DFT results

ordered LiTa0.5Nb0.5O3 (Amm2) by PBE => mh* (harmonic average over directions) 3.143 m₀
ordered Si1.5Ge0.5C (Imm2), (100)-oriented surface, 8.0 Å thick film by PBEsol => calculated lowest direct bandgap 0.315 eV
Ir3Hf (Pm-3m), (111)-oriented surface, 4.5 Å thick film by PBE => electronic DOS in a window of about ±0.2 eV centered on the Fermi energy 0.780 states/eV per atom
ordered Cd0.5Zn0.5Se0.5Te0.5 (P3m1), (11-20)-oriented surface, 4.3 Å thick film by revPBE => EA 2.82 eV
Sb2Te3 (R-3m), sheet, 1 layer by LDA => calculated lowest direct bandgap 0.969 eV
tantalum diselenide (TaSe2), Cl-on-Se substitution in a sheet, 4.17% Cl doping by PBE => workfunction 5.38 eV
ordered AlP0.2As0.8 (R3m), (11-20)-oriented surface, 6.0 Å thick film by PBE => EA 5.04 eV
CrB4 (Immm), (110) surface, 9.7 Å film by r2SCAN (remark: doubtful: it includes the strain energy of another functional's geometry) => γ_surf 2.45 J/m^2
zirconium nitride (ZrN) (I4/mmm), neutral N vacancy defect, Zr-rich chemical potentials, 32 atoms per supercell, biaxial ε∥ = -0.75% in (001) by PET-MAD-S 1.6 (machine-learned potential) => defect formation enthalpy ΔHf -0.97 eV
1T-hafnium disulfide, two-dimensional crystal, 4 layers thick by LDA => EA 5.45 eV
GaAl2P2As (Imm2), (010)-oriented surface, 5.9 Å thick film by PBE => average distance from each atom to its closest neighbor 2.384 Å, geometric slab thickness excluding atomic radii 4.503 Å, min. internuclear distance 2.344 Å
InGaO3 (R3c) by MACE-MPA-0+D3(BJ) (machine-learned potential) => cell volume per atom 11.2 A^3/atom; vs experiment: InGaO3 (P63/mmc): volume 11.42 Å³/atom (diffraction)
KLaHf2O6 (Imm2), (100) surface, 11.7 Å film by HSEsol => EA 1.70 eV
B2NP (P3m1), (11-20) surface, 7.2 Å film by HSE06@PBE => EA 3.40 eV
Ge2Si3 (Imm2), neutral Si vacancy (site 5 of 6), 30-atom cell by optB88-vdW => calculated energy separation between the highest filled and lowest empty states 0.000 eV
SnGeO4 (Cmmm) by rigid-ion Morse (force field) => cell volume per atom 10.6 A^3/atom
ordered In0.5Ga0.5S0.25Se0.75 (P3m1), neutral Se vacancy defect (site 2 of 3), 32-atom supercell, elemental reference states by PET-OMat-S (machine-learned potential) (remark: doubtful: it includes the strain energy of another functional's geometry) => defect formation enthalpy ΔHf 2.73 eV
PbSb2Te4, two-dimensional crystal by PBEsol => E_vac − E_VBM 5.06 eV
Hf2CN (C2/m), (010) surface, 4.9 Å film by r2SCAN => calculated VBM–CBM gap 0.00 eV
Ga3PAsSb (Cm), (010)-oriented surface, 8.1 Å thick film by PBEsol => EA 4.08 eV
PtTiS4 (P-3m1), Ga-on-Ti substitution, 1 in every 4 substituted by LDA => electronic DOS in a window of about ±0.4 eV centered on the Fermi energy 0.195 states/eV per atom
Janus PtSSe (P3m1), sheet, 2 layers by r2SCAN => calculated lowest direct bandgap 1.044 eV
GaTeCl (Pnnm) by HSE06@PBE => calculated VBM–CBM gap 3.02 eV
Mo2TiS4 (C2/m) by PBEsol => cell volume per atom 15.9 A^3/atom
Al3GaN3P (P3m1) by PBE => electronic DOS in a window of about ±0.2 eV centered on the Fermi energy 0.056 states/eV per atom, modulus of rigidity (Hill average) 71.81 GPa, isotropic Young's modulus in the Voigt–Reuss–Hill (VRH) scheme 184.1 GPa, elastic stiffness c11 235.3 GPa, elastic stiffness c12 95.46 GPa, elastic stiffness c13 80.77 GPa
ZrCuSiAs (P4/nmm), Hf substituting for Zr, 1 in 8 by PBE => substitution energy 0.36 eV
ordered WS0.5Se1.5 (P3m1) by rev-vdW-DF2 => calculated largest gap near EF 0.919 eV, calculated energy separation between the highest filled and lowest empty states 0.919 eV
ordered W0.5Mo0.5Se1.75Te0.25 (Pm), two-dimensional crystal, 1 monolayer by LDA (remark: doubtful) => E_vac − E_VBM 5.50 eV
CrAl3O6 (R3), neutral Al vacancy (site 3 of 3), 40-atom cell by r2SCAN => cell spin magnetic moment 9 Bohr magnetons, maximum local spin moment 2.851 Bohr magnetons
MnBi (P63/mmc), (10-10) surface, 7.5 Å film by PBE => γ_surf 0.62 J/m^2
Pb2Rh (I4/mcm), (101)-oriented surface, 11.0 Å thick film by r²SCAN+rVV10 (remark: doubtful: it includes the strain energy of another functional's geometry) => γ_surf 0.84 J/m^2
ordered K1.5Na0.5Se (P-4m2) by SevenNet-l3i5+D3(BJ) (machine-learned potential) => compression modulus 20 GPa